Simulation summary

AuPd3In4 in P3m1, trigonal
functional: DFT (PBEsol)
mass density: 10.73 g cm⁻³
mean nearest-neighbour distance: 2.739 angstrom
unit-cell edge length a: 3.191 angstrom
lattice parameter c: 17.12 angstrom
⟨dNN⟩ (Pd site, 6-fold coordination): 2.740 angstrom

ZrHf3O8 in I-42d, tetragonal
functional: DFT (PBE)
mean atomic volume: 14.4 A^3/atom

zabuyelite (lithium carbonate), under biaxial strain of +0.8% in the (001) plane
functional: DFT (PBEsol)
low-frequency dielectric constant: 5.6
observed: unstrained Li2CO3 (C2/c): static permittivity = 4.9 (291 K, at 0.2 MHz)

Bi2As2SeS3Te2, 2D sheet, in the Bi2Sb2SeS3Te2 lattice
functional: DFT (PBEsol)
remark: doubtful
conduction band minimum below the vacuum level: 5.02 eV

rock-salt zinc oxide, under biaxial strain of +1.6% in the (001) plane
functional: DFT (PBEsol)
hole eff. mass (directional harmonic avg.): 0.749 m_0
E_strain: 3.113 meV/atom
mean in-plane stress σ∥ (positive = tensile): 3.224 GPa
observed: unstrained ZnO (wurtzite, P63mc): hole mass = 0.59 m_e (single value)

SrTi3O6 in R32
functional: MACE-MPA-0 (machine-learned potential)
formation energy: -2.98 eV atom⁻¹

HfTi2VO8 in Cmmm, orthorhombic, under biaxial strain of +1.6% in the (010) plane
functional: DFT (PBE)
largest on-site spin moment: 0.855 μ_B

MnFePdNi9 in Amm2, orthorhombic
functional: DFT (PBEsol)
mean atomic volume: 11.0 A^3/atom

magnesium germanium nitride in P3m1, trigonal
functional: DFT (LDA)
K0: 144 GPa

AuVOSe in Pmm2
functional: HSEsol
net magnetic moment μ: 0.40 μ_B/atom

hexagonal-diamond germanium, ε = +3% along [11-20], all other strain components zero
functional: rev-vdW-DF2
E_strain: 7.422 meV/atom
axial stress under uniaxial loading (tensile positive): 3.241 GPa

BaSrHgAs2 in P3m1
functional: PBE+D3
computed energy band gap: 0.00 eV

NiPtTe2 in P-3m1, trigonal
functional: DFT (PBE)
density of states within about 0.2 eV of the Fermi energy: 0.648 states/eV per atom
average Fermi velocity: 5.080 10⁵ m/s

Fe2CoMnB4 in Pm
functional: PET-OMat-S (machine-learned potential)
K0: 251 GPa

K2V2Sb2O7 in P-3m1, trigonal
functional: PBE+U
unit-cell edge length a: 6.001 angstrom
lattice parameter c: 8.420 angstrom

LaZn2 in Imma, orthorhombic
functional: DFT (PBEsol)
formation energy: -0.35 eV atom⁻¹
observed: formation enthalpy = -101.1 kJ/mol (powder, 298 K, solution calorimetry in liquid tin)

Ga4PAsSb2 in I-4
functional: DFT (LDA)
mean atomic volume: 24.0 A^3/atom

molybdenum digermanide in Pnma, orthorhombic
functional: rSCAN
density of states within about 0.4 eV of the Fermi energy: 0.121 states/eV per atom

Ni2Ge in Pnma, -2% biaxial strain in the (100) plane
functional: WC
density of states within about 0.4 eV of the Fermi energy: 0.451 states/eV per atom
E_strain: 8.914 meV/atom
mean in-plane stress σ∥ (positive = tensile): -6.067 GPa

cubic perovskite potassium niobate, (001) plane strained biaxially by +2%, remaining dimensions unchanged
functional: DFT (PBEsol)
mean nearest-neighbour distance: 2.180 angstrom
shortest bond length from K to its first coordination sphere: 2.847 angstrom
d_max from K to its first coordination shell: 2.875 angstrom

Ti3Hf2C2N3 in Imm2, orthorhombic, (001) plane strained biaxially by +2%, remaining dimensions unchanged
functional: DFT (PBEsol)
density of states within about 0.2 eV of the Fermi energy: 0.351 states/eV per atom

MnCoNi4Al4 in P4mm, tetragonal, under biaxial strain of +3% in the (001) plane
functional: DFT (PBE)
computed energy band gap: 0.00 eV

GeBi2Sb2S7 in P-3m1, trigonal
functional: DFT (LDA)
mean atomic volume: 22.7 A^3/atom

Mg2PCl in R3m, rhombohedral, under biaxial strain of -1.2% in the (0001) plane
functional: DFT (PBE)
perpendicular strain ε⊥ along the (0001) normal: 1.333 %

Fe2CoPd in Cmmm, orthorhombic, (010) plane strained biaxially by +2%, remaining dimensions unchanged
functional: DFT (PBEsol)
remark: doubtful
E_strain: 11.38 meV/atom

CuAu-ordered InGaP2 in P-4m2, tetragonal, +0.75% [110] uniaxial strain
functional: PET-OMat-S (machine-learned potential)
remark: without LO-TO splitting
highest-frequency Γ mode without LO–TO splitting: 323 1/cm
observed: unstrained InGaP2 (alloy, F-43m): highest zone-centre phonon = 372 cm⁻¹ (infrared transmission)

BaSiN2 in R3m, rhombohedral
functional: PET-MAD-S 1.6+D3(BJ) (machine-learned potential)
remark: without LO-TO splitting
highest-frequency Γ mode without LO–TO splitting: 1077 1/cm

InAlPAs in Pmm2, orthorhombic
functional: SevenNet-l3i5 (machine-learned potential)
mean atomic volume: 24.9 A^3/atom

K6ZnS4 in P6_3mc, hexagonal, +1.5% [11-20] uniaxial strain
functional: DFT (PBE)
computed energy band gap: 1.92 eV

hafnium nitride in Fm-3m, cubic, in the TiN lattice
functional: DFT (PBE)
K0: 588 GPa
observed: unstrained HfN (rock salt, Fm-3m): bulk modulus = 306 GPa (from single-crystal elastic constants)

Cd in Fm-3m
functional: r²SCAN+D3(BJ)
density of states within about 0.2 eV of the Fermi energy: 0.351 states/eV per atom

Al4SbAs3 in P-43m, cubic
functional: LDA (VWN)
computed energy band gap: 0.64 eV